Simulation summary

According to revPBE+D3, matlockite-type BiOBr (remark: the highest of several in any direction) has a longitudinal-optical (LO) phonon frequency at the Brillouin zone center of 504 cm-1.
According to HSE06+D3, α-Cs3Sb2Cl9 (space group P321) has a theoretical band gap of 2.87 eV. Experiment gives Cs3Sb2Cl9 (P321) an optical gap of 2.86 eV (single crystal, 295 K, UV-vis absorption edge).
At the r2SCAN+rVV10 level, KTP-type KTiO(AsO4) shows an E_f of -2.39 eV per atom.
At the r2SCAN0 level, hexagonal YMnO3 (space group No. 185) shows an a-axis lattice constant of 6.104 angstrom and a c-axis lattice parameter of 11.370 angstrom. In the lab, it shows a = 6.146, c = 11.401 Å (polycrystal, X-ray diffraction).
According to PBE, tetragonal zircon BiVO4 has a volume per atom of 14.8 Å³/atom. As measured, BiVO4 (I41/amd) has a volume of 14.63 Å³/atom (diffraction).
According to G0W0 from r2SCAN, plus r2SCAN's shift by spin-orbit coupling, Ba2GaSe4 (space group No. 14) (structure relaxed with r2SCAN+rVV10) has a theoretical minimum vertical gap between the valence and conduction bands of 2.51 eV. Experiment gives Ba2GaSe4 (P21/c) a band gap of 1.63 eV (UV/vis/NIR diffuse reflectance).
At the SCAN level, Ba2YInSe5 (space group No. 36) shows an a-axis lattice constant of 4.280 angstrom, a lattice constant b of 18.962 angstrom and a c-axis lattice parameter of 13.414 angstrom. As measured, it has a = 4.252, b = 18.74, c = 13.271 Å (153 K, diffraction, on the paper's own axes).
At the r2SCAN level, Li2Pd3B (space group No. 212) shows an a-axis lattice constant of 6.773 angstrom. In experiments on it, a = 6.753 Å.
According to MS2, NaAl11O17 (space group No. 194) has an isotropic modulus of rigidity of 74.6 GPa, an isotropic Young's modulus of 195 GPa, a polycrystalline Poisson's ratio ν of 0.303, a C11 of 342 GPa, a C12 of 133 GPa and a C13 of 70.4 GPa. In experiments on NaAl11O17 (P63/mmc), the Young's modulus is 210 GPa (β-Al2O3), the Poisson's ratio is 0.25 (beta alumina, ceramic, nominal composition), the C11 is 351 GPa (beta alumina, single crystal, optical interferometry) and the C12 is 143 GPa (beta alumina, single crystal, inelastic neutron scattering).
At the r2SCAN0 level, CdCl2-type NiCl2 (space group R-3m) shows a Ni spin magnetic moment ms of 1.73 Bohr magnetons. In experiments on it, the ordered moment is 2.11 μB (for Ni).
According to r2SCAN-L, Tl6SeI4 (space group No. 128) has an a-axis lattice constant of 9.381 angstrom and a c-axis lattice parameter of 9.892 angstrom. Measurements on Tl6SeI4 (P4/mnc) find a = 9.178, c = 9.675 Å (diffraction).
According to r2SCAN, Y2C electride (space group R-3m) has a net magnetic moment μ of 0.10 μB/atom.
According to HSE06+D3, CuP2 (space group P21/c) has a theoretical minimum vertical gap between the valence and conduction bands of 1.57 eV.
At the revPBE+D3 level, low-temperature GeS2 (space group No. 43) shows a theoretical band gap of 2.31 eV. In the lab, GeS2 (amorphous) shows an optical gap of 3.15 eV.
According to r2SCAN0, rock-salt ZrC (space group Fm-3m) has a theoretical band gap of 0.00 eV.
At the r2SCAN with spin-orbit coupling level, Na2ZnSn2S6 (space group No. 43) (structure relaxed with r2SCAN+rVV10) shows a theoretical band gap of 2.21 eV. Experimentally, Na2ZnSn2S6 (Fdd2) has a band gap of 2.71 eV (orthorhombic).
According to RPBE, NaV2O5 (space group Pmmn) has an a-axis lattice constant of 3.626 angstrom, a lattice constant b of 11.478 angstrom and a c-axis lattice parameter of 5.337 angstrom. Experiment gives it a = 3.611 Å (X-ray diffraction, on the paper's own axes).
At the HSE06 level, Li2SiO3 (space group No. 36) shows a theoretical minimum vertical gap between the valence and conduction bands of 7.49 eV.
At the PBE+D3 level, BaCuB2O5 (space group No. 5) shows a high-frequency dielectric constant of 4.04.
At the r2SCANh level, CrB-type NbB (space group No. 63) shows a Debye characteristic temperature of 784 K. In the lab, it shows a Debye temperature of 566 K (0 K).
At the BEEF-vdW level, cubic BP shows an ωTO(Γ) of 803 cm-1. In experiments on it, the zone-centre TO phonon is 799 cm⁻¹ (zincblende, 298 K, Raman scattering).
According to revPBE, CsInCl3 (space group I4/m) has an E_f of -1.45 eV per atom.
According to PBE+D3, B4C (space group Cm) has a theoretical minimum vertical gap between the valence and conduction bands of 3.11 eV. Measurements on B4C (R-3m) find a band gap of 2.09 eV (optical measurements).
According to revPBE, wolframite-type MgWO4 (space group No. 13) has a theoretical minimum vertical gap between the valence and conduction bands of 3.39 eV. Experiment gives it a band gap of 4.95 eV (77 K, excitation threshold of thermally stimulated luminescence).